Computed values

HSE06 hybrid DFT predicts that Cs2Nb3Tc3Te6 [P-6, no. 174] has a theoretical bandgap of 1.06 eV.
HSE06 hybrid DFT gives Na2TiO2S [C2/c, no. 15] a theoretical bandgap of 3.89 eV.
HSE06 hybrid DFT gives orthorhombic LaScO3 [Pnma] a theoretical bandgap of 5.85 eV. Measurements on it find a band gap of 6.0 eV (onset of optical conductivity).
HSE06 hybrid DFT gives NeBe3AlF9 [R32, no. 155] a theoretical bandgap of 10.43 eV.
HSE06 hybrid DFT predicts that LiTlPo [P63mc, no. 186] has a theoretical bandgap of 0.61 eV.
HSE06 hybrid DFT predicts that Ra2BaPoO6 [Fm-3m, no. 225] has a theoretical bandgap of 3.63 eV.
r2SCAN meta-GGA gives Th2RuSi3 [C2221, no. 20] a theoretical bandgap of 0.00 eV.
r2SCAN+D4 predicts that LuF3 [Pnma, no. 62] has a theoretical bandgap of 8.03 eV.
HSE06 hybrid DFT predicts that AlRuO4 [P21/c, no. 14] has a theoretical bandgap of 1.76 eV.
HSE06 hybrid DFT gives Cs2MgSiO4 [I-4, no. 82] a theoretical bandgap of 6.00 eV.
r2SCAN meta-GGA predicts that LaRhH6 [R-3m, no. 166] has a theoretical bandgap of 2.20 eV.
r2SCAN+rVV10 predicts that ScCl3 [R-3] (no spin) has a theoretical bandgap of 4.09 eV.
HSE06 hybrid DFT gives LuCmO3 [R3c] a theoretical bandgap of 4.83 eV.
HSE06 hybrid DFT predicts that Tl2HgBr4 [Fd-3m, no. 227] has a theoretical bandgap of 1.82 eV.
r2SCAN meta-GGA gives Li2Ga3 [I41/amd, no. 141] a theoretical bandgap of 0.00 eV.
r2SCAN meta-GGA predicts that CuTaF6 [Fm-3m] has a theoretical bandgap of 1.24 eV.
r2SCAN meta-GGA predicts that Cs2ThF6 [Fm-3m, no. 225] has a theoretical bandgap of 7.19 eV.
r2SCAN meta-GGA gives SrHfO3 [R-3c] a theoretical bandgap of 4.72 eV. As measured, SrHfO3 (cubic perovskite, Pm-3m) has a band gap of 6.1 eV.
r2SCAN meta-GGA gives Ca2TiF6 [P-3m1, no. 164] a theoretical bandgap of 1.76 eV.
HSE06 hybrid DFT predicts that Rb2PtTe2 [Immm, no. 71] has a theoretical bandgap of 1.70 eV.
HSEsol gives Cu2CdZrTe4 [P-42m, no. 111] a theoretical bandgap of 2.12 eV.
HSE06 hybrid DFT predicts that Na3VO4 [P-43n] has a theoretical bandgap of 5.40 eV.
HSEsol predicts that Cs2AgCuBr6 [I4/mmm, no. 139] has a theoretical bandgap of 0.33 eV.
HSE06 hybrid DFT predicts that Na2ThF6 [P321] has a theoretical bandgap of 9.02 eV.
HSE06 hybrid DFT gives WSi2N4 [P63/mmc, no. 194] a theoretical bandgap of 2.58 eV.
HSE06 hybrid DFT predicts that SiH3Cl [Cmc21, no. 36] has a theoretical bandgap of 6.76 eV.
HSE06 hybrid DFT predicts that ordered PrBr1.5Cl1.5 [P-6, no. 174] (remark: 4f levels left out) has a theoretical bandgap of 4.87 eV.
HSE06+D3 gives Cs4BiBr3 [C2/m] a theoretical bandgap of 0.82 eV.
HSE06 hybrid DFT gives Mn2TlSbTe [I4mm, no. 107] a theoretical bandgap of 1.32 eV.
HSE06 hybrid DFT gives CaBeAs2 [Imm2] a theoretical bandgap of 0.42 eV.
DFT (PBE) predicts that AuSiP [R3m, no. 160] has a theoretical bandgap of 0.86 eV.
HSE06 hybrid DFT predicts that RbPF6 [Fm-3m, no. 225] has a theoretical bandgap of 9.31 eV.